Simulation summary

- CrLaKO3 (C2), (001) in-plane biaxial strain of +0.8%: CHGNet 0.3.0 (machine-learned potential) volume 15.7 Å³/atom
- 1T-HfS2 (P-3m1): r2SCAN+rVV10 volume 22.4 Å³/atom
- CuSn2 (I4/mmm): PET-OMAD-S (machine-learned potential) volume 20.9 Å³/atom
- beta-ZnNi (Pm-3m): LDA volume 11.1 Å³/atom; vs lab value: volume 12.30 Å³/atom (diffraction)
- PbMgSeTe (R3m): PBEsol volume 26.9 Å³/atom
- SnNiCu2S4 (I-4), (001) in-plane biaxial strain of -1.5%: SevenNet-l3i5 (machine-learned potential) volume 19.3 Å³/atom
- cubic double perovskite Pb2CoTeO6, (001) in-plane biaxial strain of +1%: PBE (remark: not the ground state) volume 13.2 Å³/atom; vs lab value: unstrained Pb2CoTeO6 (Fm-3m): volume 12.82 Å³/atom (diffraction)
- GaAuCa2O4 (P4/mmm): PBE volume 13.7 Å³/atom
- PdPtGeSi (Pm), uniaxially strained by -1% along [100]: PET-OMat-S (machine-learned potential) volume 15.9 Å³/atom
- Co4WMo (F-43m): PET-OMat-S (machine-learned potential) volume 12.0 Å³/atom
- ZnSiSb2 (P4/mmm): PBEsol volume 20.9 Å³/atom
- cubic double perovskite OsCaBa2O6, (111) in-plane biaxial strain of +1%: PET-OMat-S (machine-learned potential) (remark: not the ground state) volume 15.3 Å³/atom; vs lab value: unstrained OsCaBa2O6 (Fm-3m): volume 14.60 Å³/atom (diffraction)
- Fe2Li4SiGe (P-3m1): PBE volume 14.6 Å³/atom
- PtNi3AuZn3 (P-4m2): PET-OMat-S (machine-learned potential) volume 13.4 Å³/atom
- PbSnSeTe (P4/mmm): r²SCAN volume 31.3 Å³/atom
- In2AgSn (P-3m1): PBE volume 24.9 Å³/atom